DFT results

MnBi2AlO6 (space group R3) was studied in MACE-MPA-0 (machine-learned potential), where its frequency of the lowest Γ-point optical mode (negative values denote imaginary frequencies) equals -235.4 1/cm.
orthorhombic CoCu$_{3}$Ni$_{4}$ (space group Cmmm, no. 65) was studied in DFT-PBEsol, where its near-Fermi-level density of states (DOS, window half-width ≈ 0.2 eV) equals 1.101 states/eV per atom, its electron spin polarization in an energy window around E$_{F}$ equals -66.70 % and its maximum atom-resolved spin moment equals 1.750 Bohr magnetons.
Within DFT-HSE06, orthorhombic AlAs$_{3}$Ga$_{2}$ (space group Cmc2$_{1}$, no. 36) (Cmc21 ordering, 33% unlike pairs) is found to have an enthalpy of formation of -0.5 eV per atom.
orthorhombic ordered In$_{0.4}$Al$_{0.6}$As$_{0.6}$Sb$_{0.4}$ (space group Imm2, no. 44) was studied in MS0, where its directionally averaged hole effective mass (harmonic mean) equals 0.176 mₑ.
TiOsFeAl (space group F-43m) (+2.4% biaxial strain in the (001) plane) was studied in DFT-r2SCAN, where its atomic volume equals 14 Å³ per atom.
orthorhombic Cd$_{3}$MnS$_{3}$Se (space group Amm2, no. 38) (+2% (001) biaxial strain, out-of-plane dimension fixed) was studied in MACE-MPA-0 (machine-learned potential), where its strain energy equals 6.190 meV atom⁻¹ and its mean biaxial stress (tension positive) equals 1.827 GPa.
rhombohedral Cl$_{3}$PbRb (space group R-3, no. 148) ((11-20) biaxial strain, ε = +1.6%) was studied in DFT-HSE06, where its calculated minimum direct energy gap equals 4.778 eV, its strain energy equals 0.729 meV atom⁻¹ and its mean biaxial stress (tension positive) equals 0.223 GPa.
Within DFT-r2SCAN, orthorhombic Bi$_{2}$La (space group Cmce, no. 64) is found to have a near-Fermi-level density of states (DOS, window half-width ≈ 0.4 eV) of 0.455 states/eV per atom.
Within DFT-HSE06, scheelite-type BaMoO$_{4}$ (space group I4$_{1}$/a, no. 88) (uniaxial strain ∥ [100]: +3%, transverse dimensions constant) is found to have a calculated bandgap energy of 5.7 eV. Experimentally, unstrained BaMoO4 (scheelite, I41/a) has an optical gap of 4.47 eV (powder, ball-milled 30 min at 850 rpm, crystallite size 27 nm, UV-Vis absorption).
Within MACE-MPA-0 (machine-learned potential), monoclinic O$_{6}$Sb$_{2}$Sn (space group C2/c, no. 15) ((001) biaxial strain, ε = -1.6%) is found to have an atomic volume of 13 Å³ per atom.
Within TASK, LaTaO4 (space group I41/a) (remark: doubtful) is found to have a directionally averaged hole effective mass (harmonic mean) of 2.378 mₑ.
cubic CoNbNi$_{4}$ (space group F-43m, no. 216) was studied in DFT-r2SCAN, where its atomic volume equals 12 Å³ per atom.
rhombohedral Al$_{5}$As$_{4}$In$_{2}$P$_{3}$ (space group R3m, no. 160) was studied in DFT-r2SCAN, where its electron effective mass equals 0.35 mₑ.
orthorhombic Cu$_{2}$LuSi (space group Cmcm, no. 63) ((100) biaxial strain, ε = +2%) was studied in PET-OMat-S (machine-learned potential), where its atomic volume equals 16 Å³ per atom.
cubic AuNi$_{3}$O (space group Pm-3m, no. 221) was studied in WC, where its B$_{0}$ equals 210 GPa.
Within DFT-PBEsol, monoclinic F$_{2}$GaO$_{8}$P$_{2}$Sr$_{2}$ (space group P2$_{1}$/c, no. 14) ((001) biaxial strain, ε = +1.5%) (remark: without LO-TO splitting) is found to have a maximum zone-center phonon frequency (no LO-TO splitting) of 1038 1/cm.
orthorhombic AlAs$_{6}$Ga$_{3}$In$_{2}$ (space group C222, no. 21) ((001) biaxial strain, ε = +1.5%) was studied in DFT-r2SCAN, where its strain energy equals 3.415 meV atom⁻¹ and its mean biaxial stress (tension positive) equals 1.493 GPa.
orthorhombic Al$_{3}$CaNiO$_{7}$ (space group Cmme, no. 67) was studied in PBE+U, where its unit-cell parameter a equals 9.164 Å, its unit-cell edge length b equals 13.54 Å and its lattice parameter c equals 4.868 Å.
Within DFT (LDA), rhombohedral ordered Sn$_{0.8}$Si$_{0.2}$C (space group R3m, no. 160) is found to have a near-Fermi-level density of states (DOS, window half-width ≈ 0.2 eV) of 0.197 states/eV per atom.
monoclinic C$_{4}$Hf$_{2}$TaW (space group C2/m, no. 12) was studied in DFT-r2SCAN, where its near-Fermi-level density of states (DOS, window half-width ≈ 0.2 eV) equals 0.304 states/eV per atom.
tetragonal CuRu$_{2}$Ti$_{3}$ (space group I4/mmm, no. 139) (I4/mmm ordering, 67% unlike pairs) was studied in rSCAN (remark: doubtful: it includes the strain energy of another functional's geometry), where its energy difference ΔE with respect to the P4/mmm ordered configuration equals 15.04 meV atom⁻¹.
Ba2Ag4InSi3 (space group P-4m2) was studied in DFT-PBEsol, where its elastic constant C$_{33}$ equals 106.1 GPa, its elastic constant C$_{44}$ equals 40.52 GPa, its ν (Hill average) equals 0.296, its isotropic aggregate V$_{P}$ equals 4.106 km/s, its shear sound speed (polycrystalline) equals 2.208 km/s and its θ$_{D}$ from elastic constants equals 261.4 K.
Within vdW-DF-C09, Ni2In-type Mn$_{2}$Sn (alternating spin-up and spin-down (11-20) planes) (remark: doubtful: it includes the strain energy of another functional's geometry) is found to have an energy relative to the FM-initialized state of 28.32 meV per Mn atom.
Within DFT-r2SCAN, monoclinic Ag$_{3}$CrF$_{7}$ (space group Cm, no. 8) is found to have a net spin moment of 0.2 μB per atom.
tetragonal AgMn$_{2}$SnTe$_{4}$ (space group I-42m, no. 121) was studied in revTPSS, where its net spin moment equals 0.0 μB per atom.
Within MACE-MPA-0 (machine-learned potential), Y2Sc2InN5 (space group C2/m) is found to have an atomic volume of 13 Å³ per atom.
tetragonal MnRbS$_{2}$ (space group I-4m2, no. 119) was studied in PBEsol+SOC (remark: not the ground state), where its net spin moment equals 1.0 μB per atom.
Within DFT-PBEsol, Sn9Si7 (space group P3m1) (+0.75% biaxial strain in the (0001) plane) is found to have an atomic volume of 28 Å³ per atom.
trigonal ordered In$_{0.5}$Ga$_{0.5}$Bi (space group P3m1, no. 156) was studied in SCAN, where its near-Fermi-level density of states (DOS, window half-width ≈ 0.2 eV) equals 0.098 states/eV per atom.
Within rigid-ion Morse (force field), monoclinic Ca$_{2}$Ge$_{3}$O$_{8}$ (space group C2/m, no. 12) is found to have a G$_{VRH}$ of 58.36 GPa, a polycrystalline Young's modulus (Hill) of 154.9 GPa, a ν (Hill average) of 0.327, an isotropic aggregate V$_{P}$ of 7.021 km/s, a shear sound speed (polycrystalline) of 3.562 km/s and a θ$_{D}$ from elastic constants of 521.7 K.
monoclinic Fe$_{3}$Ni$_{8}$Rh (space group C2/m, no. 12) was studied in DFT-r2SCAN, where its net spin moment equals 1.3 μB per atom.
Ba2BiSbO6 (space group R-3) was studied in DFT-PBEsol, where its atomic volume equals 16 Å³ per atom. When it is measured, the volume is 15.66 Å³/atom (diffraction).